Al4NPAs2 (I-42m, no. 121); WC (remark: doubtful: it includes the strain energy of another functional's geometry); formation energy -0.60 eV per atom
Ni2Fe3Mn (C2/m, no. 12), (001) slab, d_slab = 10.4 Å; DFT-PBEsol (remark: doubtful); magnetic moment 1.46 μB per atom
ScRhAs (Pnma), (001) surface, 3.7 Å film; SG4; work function 3.03 eV
AlNi4Fe (C2/m, no. 12), (100) slab, d_slab = 3.8 Å; EAM (force field); surface energy 1.95 J/m²
K2NiF4-type dicalcium silicate, (100) slab, d_slab = 7.1 Å; hybrid DFT (HSE06); mean distance to the nearest neighbour 1.924 Å; distance between the film's outermost nuclei 5.721 Å; shortest distance between two atoms 1.724 Å
Mo2SSeTe2 (P1), I substituting for Se, 1 in 6; hybrid DFT (HSE06) (remark: doubtful: it includes the strain energy of another functional's geometry); substitution energy 2.06 eV
BiAuSr2O6 (C2/m, no. 12), neutral interstitial bismuth, 50-atom supercell, elemental reference states; hybrid DFT (HSE06); formation energy 2.13 eV
ZrScN2 (R-3m, no. 166), (11-20) slab, d_slab = 6.4 Å; DFT (r2SCAN); density of states within about 0.2 eV of the Fermi level 0.512 states/eV per atom
VNi6In (P4/mmm); rVV10 (remark: doubtful: the average over energy may be far from the value at the Fermi level itself, and can even change the other way); density of states within about 0.4 eV of the Fermi level 0.692 states/eV per atom
Al3Au2IrZrHf2 (Amm2, no. 38), (010) slab, d_slab = 5.8 Å; DFT (r2SCAN); work function 3.58 eV
In5N2P2Sb (I-4m2), neutral N vacancy, 30-atom cell, from the pure elements; MACE-MPA-0 (machine-learned potential); formation energy -0.03 eV
AgLaCaSe3 (P2_1/m, no. 11); DFT-PBEsol; volume 26.0 Å³ per atom
Pd3In7 (Im-3m), Cd substituting for In (4-fold site), 1 in 28; AM05 (remark: doubtful); density of states within about 0.4 eV of the Fermi level 0.257 states/eV per atom
CdK2GeS4 (I-42m, no. 121); DFT (LDA) (remark: doubtful: the result may owe much to the strain of another method's geometry); electron effective mass 0.28 electron masses
AuIrHf4 (P4/mmm, no. 123), (110) slab, d_slab = 4.6 Å; DFT-PBEsol; density of states within about 0.2 eV of the Fermi level 1.093 states/eV per atom
NiO2, S substituting for O in a sheet, 1 in 24; r2SCAN+rVV10; substitution energy 1.15 eV
GeSbTe3, sheet; v2-sregTM; density of states within about 0.4 eV of the Fermi level 0.490 states/eV per atom
OsKOBr4 (C2/m, no. 12), 2D form, 1 ML; r2SCAN+D3(BJ) (remark: doubtful); density of states within about 0.2 eV of the Fermi level 0.820 states/eV per atom; largest spin moment on one atom 0.000 μB; spin polarisation near the Fermi level -43.50 %
Ba2LaTaO6 (R-3), Y substituting for Ba, 7.14% Y; DFT (LDA); calculated widest gap near the Fermi level 3.653 eV; calculated gap between filled and empty levels 0.000 eV
Cd2NaKSb2 (P-3m1, no. 164); DFT (r2SCAN); formation energy -0.46 eV per atom
MAB phase AlMo2B2; SevenNet-l3i5 (machine-learned potential); volume 11.2 Å³ per atom
Y6PSe3S2 (C2/m, no. 12), (010) slab, d_slab = 11.8 Å; DFT (r2SCAN); mean distance to the nearest neighbour 2.743 Å; distance between the film's outermost nuclei 10.27 Å; shortest distance between two atoms 2.637 Å
Ag2PtMg6 (P-3m1, no. 164), (10-10) slab, d_slab = 12.2 Å; DFT-PBEsol; surface energy 0.96 J/m²
Ag2Mg4Ca (P4_2/mnm, no. 136); r2SCAN-L; calculated band gap 0.00 eV
Ga3In4As4Sb3 (Cm, no. 8); hybrid DFT (HSE06); calculated gap between filled and empty levels 0.063 eV
AgSr2Ge2 (C2/m, no. 12), (010) slab, d_slab = 9.3 Å; r2SCAN+D3(BJ); work function 2.94 eV
RhBi2 (P-1), (110) surface, 9.7 Å film; MVS; density of states within about 0.2 eV of the Fermi level 0.336 states/eV per atom
Ru3Ge (P6_3/mmc, no. 194); HISS (remark: doubtful: the average over energy may be far from the value at the Fermi level itself, and can even change the other way); density of states within about 0.4 eV of the Fermi level 0.877 states/eV per atom
MgBi2O6 (P42/mnm), Co substituting for Bi, 1 in 8; hybrid DFT (HSE06); calculated widest gap near the Fermi level 0.866 eV; calculated gap between filled and empty levels 0.866 eV; net spin moment of the cell 2 μB; largest spin moment on one atom 1.610 μB; vs expt.: undoped MgBi2O6 (P42/mnm): band gap = 1.8 eV (powder, optical band gap)
Al3AgY4 (P4/mmm, no. 123); DFT (r2SCAN); volume 23.6 Å³ per atom
Na3SbCo2O6 (C2/m); HISS (remark: doubtful: the result may owe much to the strain of another method's geometry); calculated band gap 4.41 eV
AgAu2 (Pnma, no. 62); DFT (r2SCAN); volume 17.4 Å³ per atom